| formula | symmetry | case | lab value | functional | remark | result |
|---|---|---|---|---|---|---|
| Sc4InN5 (scandium indium nitride) | C2/m, #12 | - | - | DFT (PBE) | - | unit cell dimension a 10.66 Å; unit cell dimension b 3.230 Å; lattice parameter c 7.884 Å; mass density 5.115 g cm⁻³; average nearest-neighbor distance 2.233 Å; mean In–neighbor distance (6 nearest neighbors) 2.338 Å |
| ReCoB (rhenium cobalt boride) | - | (100)-cut slab, film thickness ~8 Å | - | r2SCAN meta-GGA | - | calculated electronic band gap 0.0 eV |
| Hf2ZrCN2 | Pm | - | - | DFT (PBE) | doubtful: it includes the strain energy of another functional's geometry | ΔE_mix vs. P2/m Hf2ZrN3 and P2/m Hf2ZrC3 -40.62 meV per atom |
| Ni3Fe intermetallic | I4/mmm, #139 | (100) face, 7.0 Å thick | - | r2SCAN meta-GGA | doubtful: it includes the strain energy of another functional's geometry | surface energy 2.6 J/m^2 |
| β-ZrNBr | - | atomically thin sheet, 3 ML | - | DFT-LDA | - | harmonic mean of the directional hole effective masses 3.657 m0 |
| HfSiC2 | P3m1 | - | - | DFT-LDA | - | wavenumber of the lowest-lying optical phonon at the Brillouin zone centre (negative if imaginary) 162.3 cm⁻¹ |
| TiCrB4 (titanium chromium boride) | P6/mmm, #191 | - | - | AM05 | - | electronic DOS in a window of about ±0.4 eV centered on the Fermi energy 0.518 states/eV per atom; spin polarization near the Fermi level 23.95 %; highest spin moment of any atom 0.597 μB |
| In3Ga3Sb2As4 | Cm | - | - | DFT (PBE) | doubtful: the gap is so narrow that the bands may be crossed or inverted | calculated electronic band gap 0.0 eV |
| SnS2 (tin sulfide) | - | atomically thin sheet | - | DFT (PBE) | - | ionization potential 6.8 eV |
| (100) PNbS4 surface | I-4, #82 | 11.3 Å thick | - | HSE06 hybrid DFT | doubtful: the cells may differ in a second way, such as a distortion that only some of them made, so their differences needn't come from the stated change | ionization potential 6.8 eV |
| LiAg2Al intermetallic | Fm-3m, #225 | neutral point defect V_{Li}, 32-atom simulation cell, with respect to the elemental phases | - | r2SCAN meta-GGA | - | formation energy E_f 1.4 eV |
| VWN2 (vanadium tungsten nitride) | Imm2, #44 | - | - | MACE-MPA-0 (machine-learned potential) | without LO-TO splitting | maximum zone-center phonon frequency (no LO-TO splitting) 441 cm⁻¹ |
| PrHg2 intermetallic | P6/mmm, #191 | - | - | PET-OMat-S (machine-learned potential) | not the ground state; doubtful: it relaxed to a cell whose proportions differ from the given one's by over 8% | formation energy per atom -0.4 eV atom⁻¹ |
| Hg4ZnSeTe4 | R3m, #160 | - | - | Stillinger-Weber (force field) | without LO-TO splitting | maximum zone-center phonon frequency (no LO-TO splitting) 265 cm⁻¹ |
| Sb2Te3 | - | neutral point defect V_{Te} (6-fold site) in a sheet, supercell of 45 atoms at an in-plane biaxial strain of -2% | - | r2SCAN meta-GGA | doubtful: the moment doesn't fit the electron count, so bands are partly filled on this k-mesh | net magnetic moment of the simulation cell (spin only) 0.500 μB; highest spin moment of any atom 0.036 μB |
| (11-20) Ga3P2As surface | P3m1, #156 | 5.9 Å thick | - | DFT (PBE) | - | ionization potential 5.3 eV |
| LiCuGa2S4 (lithium copper gallium sulfide) | I-42m, #121 | neutral point defect V_{Ga}, 32-atom simulation cell, with respect to the elemental phases | - | PET-OMat-S (machine-learned potential) | - | formation energy E_f 4.2 eV |
| GeSi2O6 | C2 | Sb substituting for Ge, 1 in 4 | - | LAK | doubtful: it includes the strain energy of another functional's geometry | energy of substitution 2.4 eV |
| 1T-HfSe2 | - | atomically thin sheet, number of layers: 1 | bulk HfSe2 (1T, P-3m1): smallest direct gap = 2.02 eV (reflectivity) | optB88-vdW | - | calculated minimum vertical band gap 1.511 eV |
| Nb4CrN5 (niobium chromium nitride) | I4/mmm, #139 | - | - | DFT (PBEsol) | not the ground state; doubtful | electronic DOS in a window of about ±0.2 eV centered on the Fermi energy 0.451 states/eV per atom |
| HfNbZr2O8 (hafnium niobium zirconium oxide) | Fmm2, #42 | neutral point defect H_{i}, 24-atom simulation cell, with respect to the elemental phases | - | DFT (PBE) | doubtful: it includes the strain energy of another functional's geometry | formation energy E_f 0.8 eV |
| Ni3Al2Sb2 (nickel aluminum antimonide) | Cm, #8 | (010) face, 5.9 Å thick | - | DFT (PBE) | - | electronic DOS in a window of about ±0.2 eV centered on the Fermi energy 0.585 states/eV per atom |
| Zn2SeTe | R3m, #160 | neutral point defect Se_{i}, +0.5% biaxial strain in the (0001) plane (cubic {111}), 28-atom supercell, referenced to the pure elements | - | DFT (PBEsol) | - | formation energy E_f 1.5 eV |
| Cd2HgS2Se | Cm, #8 | - | - | r2SCAN meta-GGA | - | electron effective mass m* 0.08 m0 |